Computed values

Task: estimate the optB88-vdW result for beta-selenious anhydride (-1.6% biaxial strain in the (001) plane).
Answer: computed Eg (direct) 3.729 eV

Task: estimate the TASK result for Pb2SeS [C2/m].
Answer: computed Eg (direct) 1.404 eV
Measurements on PbS0.5Se0.5 (alloy, Fm-3m) find a band gap of 0.33 eV (300 K).

Q: What does r2SCAN give for CdZn5S3Se3 [P3m1]?
A: The computed Eg (direct) is 1.729 eV.

Q: What does DSH+SOC give for Ga5InN6 (gallium indium nitride) [P3m1]?
A: The computed Eg (direct) is 2.140 eV.

Task: estimate the DD-RSH-CAM result for Sc2InAl3N6 (scandium indium aluminum nitride) [P3m1] (on the lattice of Sc2GaAl3N6).
Answer: computed Eg (direct) 3.803 eV

Q: What does HISS give for TiMnRhGe (titanium manganese rhodium germanide) [F-43m] (-0.8% biaxial strain in the (001) plane)?
A: The computed Eg (direct) is 2.045 eV, the E_strain is 2.361 meV per atom and the average in-plane stress (σxx + σyy)/2 (tensile > 0) is -3.695 GPa.

Q: What does r2SCAN give for BaCaAg2As2 (barium calcium silver arsenide) [P-3m1] (-2% biaxial strain in the (11-20) plane)?
A: The computed Eg (direct) is 0.267 eV.

Task: estimate the r2SCAN result for the Cs-Na-Bi compound CsNa2Bi [Fm-3m] (on the lattice of CsNa2Sb).
Answer: computed Eg (direct) 0.818 eV

Task: estimate the HSE06 result for In4AlGaN6 [Pm] (+2% uniaxial strain along [100]).
Answer: computed Eg (direct) 1.168 eV, E_strain 3.455 meV per atom and stress along the uniaxial loading direction (positive for tension) 4.067 GPa

Q: What does HSE06 give for MgAg2SnSe4 (magnesium silver tin selenide) [I-42m]?
A: The computed Eg (direct) is 1.016 eV and the harmonic average of the effective mass of holes over crystal directions is 0.314 m_0.

Q: What does TASK give for CaAgSeCl [R-3m] (+1.5% biaxial strain in the (0001) plane)?
A: The computed Eg (direct) is 2.856 eV.

Task: estimate the LDA result for Cs2Pb2BrCl5 [Cm].
Answer: computed Eg (direct) 3.003 eV